Computed values

When MoCrSi2 (space group P21) (-0.8% biaxial strain in the (001) plane) is calculated with r²SCAN, the density of states within about 0.2 eV of the Fermi level is 0.511 states/eV per atom and the spin polarisation near the Fermi level is 22.91 %.
When SnPbSi6 (space group R3m) is calculated with PW91, the energy of formation is 0.24 eV per atom.
We ran GGA-PBEsol on Na2CoGeO4 (space group P-3m1) and found that its volume is 12.4 Å³ per atom. Experimentally, Na2CoGeO4 (Pc) has a volume of 13.38 Å³/atom (diffraction).
When Mg4ZnO5 (space group I4/mmm) is calculated with DFT-LDA, the energy of formation is -2.60 eV per atom.
We ran HSE06@PBE on W2SSe3 (space group P3m1) (-2.4% biaxial strain in the (0001) plane) and found that its calculated smallest direct gap is 2.238 eV.
We ran GGA-PBE on SrSbBr (space group Fmmm) and found that its volume is 34.5 Å³ per atom.
We ran PET-OMAD-S (machine-learned potential) on ordered Hg0.5Zn0.5Te (space group Pmn2_1) (remark: doubtful: it includes the strain energy of another functional's geometry) and found that its energy of formation is -0.10 eV per atom.
We ran GGA-PBE on NaVO2 (space group R-3m) (+1.5% biaxial strain in the (001) plane) (remark: not the ground state) and found that its net moment is 0.50 μB per atom.
When LaYAl2O6 (space group P4/mmm) (+0.75% shear strain between [110] and [001]) is calculated with GGA-PBE, the mean electron mass is 0.52 electron masses.
We ran DFT-LDA on Al3P2As (space group Imm2) (+0.8% biaxial strain in the (001) plane) and found that its energy relative to the unstrained cell is 0.956 meV/atom and its mean in-plane stress, positive in tension is 0.957 GPa.
We ran r²SCAN on Zn3P2 (space group P-3m1) and found that its density is 5.173 g/cm³, its mean distance to the nearest neighbour is 2.460 Å, its lattice constant a is 3.868 Å, its lattice constant c is 6.393 Å and its mean distance from the Zn site to its first shell of neighbours is 2.541 Å. Measurements on Zn3P2 (tetragonal, P42/nmc) find a density of 4.55 g/cm³ (286 K).
We ran PW91 on ordered Hf0.5Zr0.5N (space group P4/nmm) and found that its density of states within about 0.4 eV of the Fermi level is 0.306 states/eV per atom.
We ran PET-OMAD-S (machine-learned potential) on ZrSi3C4 (space group P3m1) (remark: without LO-TO splitting) and found that its top optical phonon is 881 cm⁻¹.
When TiNbSi2 (space group Fm-3m) is calculated with r²SCAN+rVV10, the energy of formation is -0.20 eV per atom.
When PbHfCO (space group P3m1) is calculated with rev-vdW-DF2, the density is 9.257 g/cm³, the mean distance to the nearest neighbour is 2.160 Å, the shortest distance from O to its first shell of neighbours is 1.998 Å and the longest distance from O to its first shell of neighbours is 1.998 Å.
When Ni3CuAl4 (space group P4/mmm) (+3% uniaxial strain along [001]) is calculated with GGA-PBEsol, the mean transverse strain is -1.084 %.